First-principles data

With PET-MAD-S 1.6 (machine-learned potential), we obtain for BC8 C an atomic volume of 5.6 A^3/atom. Measurements on C (Fd-3m) find a volume of 5.67 Å³/atom (323 K, diffraction). Calculations on cubic Cr3Ge [Pm-3n, No. 223] (-1% [111] uniaxial strain) with MACE-MPA-0 (machine-learned potential) yield an atomic volume of 12.0 A^3/atom. With PET-OMat-S+D3(BJ) (machine-learned potential), we obtain for orthorhombic SO2 [Aea2, No. 41] (-0.8% [100] uniaxial strain) an atomic volume of 17.8 A^3/atom. Experiment gives unstrained SO2 (Aea2) a volume of 18.45 Å³/atom (143 K, diffraction). Calculations on orthorhombic Hf2PdO [Cmcm, No. 63] with GGA-PBEsol yield an atomic volume of 14.7 A^3/atom. With GGA-PBEsol, we obtain for HfTaMn2 [I41/amd] an atomic volume of 14.4 A^3/atom. With GGA-PBEsol, we obtain for TaVPt4Ni2 [C222] an atomic volume of 13.8 A^3/atom. Calculations on In6PAs5 [C222] (+3% biaxial strain in the (100) plane) with GGA-PBEsol yield an atomic volume of 28.2 A^3/atom. Calculations on rhombohedral Mg3HgTeSe3 [R3m, No. 160] with r²SCAN yield an atomic volume of 28.7 A^3/atom. Calculations on rhombohedral WAu4 [R-3m, No. 166] with GGA-PBEsol yield an atomic volume of 16.6 A^3/atom. Calculations on hexagonal SrNiO3 (under 6 GPa pressure) with GGA-PBEsol yield an atomic volume of 11.1 A^3/atom. Calculations on triclinic C4H6N4O3S2 [P-1, No. 2] with rVV10 yield an atomic volume of 10.6 A^3/atom. When it is measured, the volume is 10.81 Å³/atom (100 K, diffraction). With HSE, we obtain for MgHgZnSe3 [Imm2] an atomic volume of 26.2 A^3/atom. With PET-OMat-S (machine-learned potential), we obtain for orthorhombic Ti5Cd3 [Cmmm, No. 65] an atomic volume of 18.5 A^3/atom. Calculations on rhombohedral Ni2CuIn4 [R-3m, No. 166] with AM05 yield an atomic volume of 18.6 A^3/atom. Calculations on GaB2N2P [P3m1] with r²SCAN yield an atomic volume of 9.8 A^3/atom. Calculations on hexagonal PtNi3Si2 [P-6m2, No. 187] with GGA-PBEsol yield an atomic volume of 11.8 A^3/atom. Calculations on Sc3Mn2IrSnGe2 [Amm2] (+3% uniaxial strain along [010]) with MACE-MPA-0 (machine-learned potential) yield an atomic volume of 17.9 A^3/atom. Calculations on trigonal Ti9Mn3CN2 [P-3m1, No. 164] with MACE-MPA-0 (machine-learned potential) yield an atomic volume of 13.8 A^3/atom. With r²SCAN, we obtain for tetragonal Ti6ZnSn [P4/mmm, No. 123] (+1.5% biaxial strain parallel to (001)) an atomic volume of 17.2 A^3/atom. With GGA-PBEsol, we obtain for tetragonal Np2Rh2Sn [P4/mbm, No. 127] (+1% [001] uniaxial strain) an atomic volume of 19.8 A^3/atom. Calculations on orthorhombic ZrSnTe4 [Imm2, No. 44] with optPBE-vdW yield an atomic volume of 31.9 A^3/atom. Calculations on tetragonal Hf4MnFe3 [P4/mmm, No. 123] (under 2 GPa pressure) with optPBE-vdW yield an atomic volume of 15.4 A^3/atom. With PET-MAD-S 1.6 (machine-learned potential), we obtain for tetragonal Hf4MoGe3 [I4/mcm, No. 140] an atomic volume of 17.8 A^3/atom. Calculations on orthorhombic P [Immm, No. 71] (under 4 GPa pressure) with optB88-vdW yield an atomic volume of 15.5 A^3/atom. As measured, P (Cmce) at ambient pressure has a volume of 19.03 Å³/atom (293 K, diffraction).